{"formula": "TiRu2NiAlSi", "sg": "No. 107", "xc": "BEEF-vdW", "remark": "doubtful: it includes the strain energy of another functional's geometry", "E_mix (ref. TiRu2NiAl2 and TiRu2NiSi2, both P4mm) [meV/atom]": -24.59}
{"formula": "AcBr2I", "sg": "Cmcm", "case": "neutral Br interstitial, 24-atom cell", "xc": "SCAN", "calculated largest gap near E_F [eV]": 1.842, "calculated HOMO-LUMO energy gap ΔE_HL [eV]": 0.000}
{"formula": "NiAgAl3", "sg": "No. 107", "case": "substitutional germanium on the aluminum site (Ge_{Al}) (next to 4 Ag and 8 Al), 1 in 15", "xc": "DFT (r2SCAN)", "cell length a [Å]": 2.787, "lattice parameter c [Å]": 18.86, "average bond length at the dopant site (12 nearest neighbors) [Å]": 2.900, "lattice volume change on a per-atom basis [%]": 0.916}
{"formula": "AgCuS6", "sg": "No. 2", "case": "neutral vacant sulfur site (Va_{S}) (next to 2 Cu and 1 S), 32-atom cell, from the pure elements", "xc": "rVV10", "defect formation enthalpy ΔH_f [eV]": 0.7}
{"formula": "TiCo2Ni", "sg": "No. 123", "case": "neutral cobalt on the nickel site (Co_{Ni}), 32-atom cell", "xc": "DFT (r2SCAN)", "remark": "doubtful", "N(E) within ~0.4 eV of E_F [states/eV per atom]": 0.577, "spin polarization near E_F [%]": -84.07, "total spin magnetic moment of the cell [μB]": 15.3, "largest atomic spin magnetic moment [μB]": 1.375}
{"formula": "SrLaRh5As2", "sg": "No. 123", "xc": "DFT-PBEsol", "cell length a [Å]": 4.184, "lattice parameter c [Å]": 9.198}
{"formula": "Sc2Ir", "sg": "Fd-3m", "case": "Hf substituting for Sc (6-fold site), 1 in 16", "xc": "DFT-PBEsol", "substitution energy [eV]": -0.1}
{"formula": "K2NiF4-type Sr2VO4", "case": "substitutional scandium on the vanadium site (Sc_{V}), 1 in 5", "xc": "DFT-PBEsol", "substitution energy [eV]": -2.0}
{"formula": "Ti4Fe", "sg": "No. 87", "xc": "DFT (r2SCAN)", "cell length a [Å]": 7.148, "lattice parameter c [Å]": 2.999, "ρ [g/cm3]": 5.360, "mean nearest-neighbor separation [Å]": 2.551, "smallest interatomic separation [Å]": 2.551}
{"formula": "SrNi2Si2N", "sg": "No. 139", "case": "(1 0 0)-oriented surface, 5.7 Å film", "xc": "hybrid DFT (HSE06)", "calculated energy band gap [eV]": 0.0}
{"formula": "Cu2GeS3", "sg": "No. 36", "case": "(1 0 0)-oriented surface, 11.0 Å film", "xc": "HISS", "calculated energy band gap [eV]": 2.4, "expt.": "bulk Cu2GeS3 (Cc): band gap 1.59 eV (exciton photoluminescence)"}
{"formula": "Hf5C4N", "sg": "No. 87", "case": "(1 1 0)-oriented surface, 10.3 Å film", "xc": "PET-OMat-S (machine-learned potential)", "E_surf [J/m²]": 2.7}